Computed values

Task: estimate the PBEsol result for sulfur incorporated on the nitrogen sublattice in Zr<sub>2</sub>CN (space group P-6m2) (1 in 8).
Answer: unit-cell parameter a 3.243 Å, c-axis lattice parameter 11.09 Å, average of the 8 shortest interatomic distances from the doping site 2.559 Å and relative variation of the volume per atom 2.871 %

Q: What does PBEsol give for Li<sub>2</sub>Co<sub>3</sub>NbO<sub>8</sub> (space group R-3m)?
A: The unit-cell parameter a is 5.769 Å and the c-axis lattice parameter is 13.80 Å.

Q: What does PBEsol give for PtPb<sub>4</sub> (space group P4/nbm)?
A: The unit-cell parameter a is 6.669 Å, the c-axis lattice parameter is 5.985 Å, the volumetric mass density is 12.78 g/cm³, the average distance from each atom to its closest neighbor is 2.896 Å and the shortest interatomic distance is 2.896 Å.
As measured, PtPb4 (P4/nbm) has a = 6.65, c = 5.97 Å (D1d).

Q: What does PBEsol give for zinc incorporated on the gallium sublattice (site 2 of 2) in YScGa<sub>4</sub>N<sub>6</sub> (space group Cm) (8.33% Zn)?
A: The unit-cell parameter a is 5.810 Å, the unit-cell parameter b is 10.10 Å, the c-axis lattice parameter is 5.193 Å, the average of the 4 shortest interatomic distances from the doping site is 2.001 Å and the relative variation of the volume per atom is 0.204 %.

Q: What does r2SCAN give for Ba<sub>2</sub>Pd<sub>4</sub>BiAs<sub>3</sub> (space group I4mm)?
A: The unit-cell parameter a is 6.281 Å and the c-axis lattice parameter is 12.07 Å.

Task: estimate the PBE result for germanium incorporated on the gallium sublattice (4-fold site) in monoclinic gallium oxide (8.33% Ge).
Answer: unit-cell parameter a 12.59 Å, unit-cell parameter b 3.096 Å, c-axis lattice parameter 5.910 Å, average of the 4 shortest interatomic distances from the doping site 1.813 Å and relative variation of the volume per atom 1.770 %

Q: What does r2SCAN give for ThAl<sub>4</sub>C<sub>4</sub> (space group I4/m)?
A: The unit-cell parameter a is 8.223 Å and the c-axis lattice parameter is 3.333 Å.

Q: What does PBEsol give for zirconium incorporated on the yttrium sublattice in RbYF<sub>4</sub> (space group R-3m) (1 in 4)?
A: The unit-cell parameter a is 3.961 Å, the c-axis lattice parameter is 21.81 Å, the average of the 8 shortest interatomic distances from the doping site is 2.253 Å and the relative variation of the volume per atom is -1.369 %.

Task: estimate the PBEsol result for silicon incorporated on the gallium sublattice in monoclinic GaAlO<sub>3</sub> (16.7% Si).
Answer: unit-cell parameter a 12.09 Å, unit-cell parameter b 2.961 Å, c-axis lattice parameter 5.733 Å, average of the 4 shortest interatomic distances from the doping site 1.666 Å and relative variation of the volume per atom 0.629 %

Q: What does PBE give for ordered Ga<sub>0.5</sub>Al<sub>0.5</sub>Sb (space group P3m1)?
A: The unit-cell parameter a is 4.389 Å and the c-axis lattice parameter is 7.222 Å.

Task: estimate the r2SCAN result for oxygen incorporated on the nitrogen sublattice in Hf<sub>3</sub>CN<sub>2</sub> (space group P-3m1) (1 in 8).
Answer: unit-cell parameter a 3.228 Å, c-axis lattice parameter 7.867 Å, average of the 6 shortest interatomic distances from the doping site 2.345 Å and relative variation of the volume per atom 0.100 %

Task: estimate the PBE result for a 2D slab of ordered BiSbSe<sub>1.5</sub>Te<sub>1.5</sub>.
Answer: unit-cell parameter a 4.255 Å, unit-cell parameter b 7.378 Å, average distance from each atom to its closest neighbor 2.923 Å, height difference Δz between the highest and lowest atoms 7.301 Å and average distance from Se to its 3 nearest neighbors 2.936 Å

Q: What does rev-vdW-DF2 give for arsenic incorporated on the tellurium sublattice (site 4 of 4) in ordered Sn<sub>0.5</sub>Ge<sub>0.5</sub>Sb<sub>2</sub>Te<sub>4</sub> (space group R-3m) (12.5% As)?
A: The unit-cell parameter a is 4.279 Å, the c-axis lattice parameter is 81.08 Å, the average of the 6 shortest interatomic distances from the doping site is 2.888 Å and the relative variation of the volume per atom is -4.681 %.

Task: estimate the PBEsol result for strontium incorporated on the potassium sublattice in K<sub>2</sub>MgH<sub>4</sub> (space group I4/mmm) (under +3.6% of biaxial strain in the (001) plane, 1 in 18).
Answer: unit-cell parameter a 4.135 Å, c-axis lattice parameter 13.18 Å, average of the 9 shortest interatomic distances from the doping site 2.609 Å and relative variation of the volume per atom 0.003 %

Q: What does PBEsol give for Ge substituting for Si in FeB-type TiSi (space group Pnma) (12.5% Ge)?
A: The unit-cell parameter a is 6.479 Å, the unit-cell parameter b is 3.638 Å, the c-axis lattice parameter is 4.982 Å, the average of the 9 shortest interatomic distances from the doping site is 2.596 Å and the relative variation of the volume per atom is 0.926 %.

Q: What does PBEsol give for Zr substituting for Hf in HfFe2 (space group Fd-3m) (25% Zr)?
A: The unit-cell parameter a is 6.896 Å, the average of the 16 shortest interatomic distances from the doping site is 2.895 Å and the relative variation of the volume per atom is 0.404 %.

Q: What does PBE give for CoCuAl (space group F-43m)?
A: The unit-cell parameter a is 5.547 Å, the volumetric mass density is 5.817 g/cm³, the average distance from each atom to its closest neighbor is 2.402 Å and the shortest interatomic distance is 2.402 Å.

Q: What does PBE give for a slab model of the (110) surface of hafnium carbide (about 10 Å thick)?
A: The unit-cell parameter a is 3.286 Å, the unit-cell parameter b is 4.647 Å, the average distance from each atom to its closest neighbor is 2.227 Å and the height difference Δz between the highest and lowest atoms is 8.058 Å.

Task: estimate the PBE+D3(BJ) result for arsenic incorporated on the sulfur sublattice in WSTe (space group R3m) (1 in 12).
Answer: unit-cell parameter a 3.344 Å, c-axis lattice parameter 19.07 Å, average of the 3 shortest interatomic distances from the doping site 2.548 Å and relative variation of the volume per atom -0.203 %

Task: estimate the PBEsol result for Ga2InAsSb2 (space group I-4m2).
Answer: unit-cell parameter a 5.506 Å, c-axis lattice parameter 9.052 Å, volumetric mass density 6.930 g/cm³, average distance from each atom to its closest neighbor 2.852 Å and shortest interatomic distance 2.851 Å

Task: estimate the PBE result for CoVP2 (space group P63/mmc).
Answer: unit-cell parameter a 3.278 Å, c-axis lattice parameter 10.95 Å, volumetric mass density 5.600 g/cm³, average distance from each atom to its closest neighbor 2.299 Å and shortest interatomic distance 2.260 Å

Task: estimate the PBE result for Si substituting for In in TlInP2 (space group Cm) (under -2% of biaxial strain in the (11-20) plane ({110} on the underlying cubic axes), 1 in 9).
Answer: unit-cell parameter a 7.245 Å, unit-cell parameter b 4.307 Å, c-axis lattice parameter 7.243 Å, average of the 4 shortest interatomic distances from the doping site 2.319 Å and relative variation of the volume per atom -0.535 %

Task: estimate the PBE result for antimony incorporated on the tin sublattice in ordered Sn<sub>0.2</sub>Si<sub>0.8</sub>C (space group P3m1) (1 in 7).
Answer: unit-cell parameter a 3.193 Å, c-axis lattice parameter 13.12 Å, average of the 4 shortest interatomic distances from the doping site 2.077 Å and relative variation of the volume per atom -0.163 %

Task: estimate the r2SCAN result for manganese incorporated on the molybdenum sublattice in WMo<sub>2</sub>TaN<sub>4</sub> (space group P-6m2) (1 in 8).
Answer: unit-cell parameter a 2.874 Å, c-axis lattice parameter 11.46 Å, average of the 6 shortest interatomic distances from the doping site 2.251 Å and relative variation of the volume per atom 0.104 %

Q: What does PBE give for manganese dioxide (space group P4<sub>2</sub>nm)?
A: The unit-cell parameter a is 4.439 Å and the c-axis lattice parameter is 2.869 Å.

Task: estimate the r2SCAN+D3(BJ) result for ordered InTe<sub>0.5</sub>Se<sub>0.5</sub> (space group Pmn2<sub>1</sub>).
Answer: unit-cell parameter a 4.181 Å, unit-cell parameter b 17.48 Å, c-axis lattice parameter 7.192 Å, volumetric mass density 5.510 g/cm³, average distance from each atom to its closest neighbor 2.701 Å and average spacing between adjacent layers 8.742 Å

Q: What does PBEsol give for ordered Al<sub>0.75</sub>In<sub>0.25</sub>Sb<sub>0.5</sub>As<sub>0.5</sub> (space group Pmm2)?
A: The unit-cell parameter a is 4.246 Å, the unit-cell parameter b is 4.267 Å and the c-axis lattice parameter is 12.03 Å.

Task: estimate the PBEsol result for silver incorporated on the platinum sublattice (site 2 of 4) in TiPtSi<sub>2</sub> (space group Pm) (1 in 8).
Answer: unit-cell parameter a 5.601 Å, unit-cell parameter b 3.381 Å, c-axis lattice parameter 12.88 Å, average of the 10 shortest interatomic distances from the doping site 2.725 Å and relative variation of the volume per atom 0.565 %

Q: What does r2SCAN give for Pb substituting for Sb in a sheet of BiSbSe2Te (1 in 7)?
A: The unit-cell parameter a is 4.189 Å, the height difference Δz between the highest and lowest atoms is 7.109 Å, the average of the 6 shortest interatomic distances from the doping site is 3.120 Å and the per-atom area change ΔA/A<sub>0</sub> is 0.142 %.

Q: What does PBEsol give for tin dioxide (space group P3<sub>1</sub>21)?
A: The unit-cell parameter a is 5.255 Å, the c-axis lattice parameter is 6.265 Å, the volumetric mass density is 5.011 g/cm³, the average distance from each atom to its closest neighbor is 1.954 Å and the shortest interatomic distance is 1.954 Å.
In experiments on SnO2 (cassiterite, P42/mnm), the density is 6.99 g/cm³ (pure material).

Task: estimate the PBEsol result for ZnSiCS (space group R3m).
Answer: unit-cell parameter a 3.300 Å, c-axis lattice parameter 17.64 Å, volumetric mass density 4.119 g/cm³, average distance from each atom to its closest neighbor 2.034 Å and shortest interatomic distance 1.957 Å

Task: estimate the PBE result for platinum.
Answer: unit-cell parameter a 3.967 Å
When it is measured, a = 3.92 Å (fcc).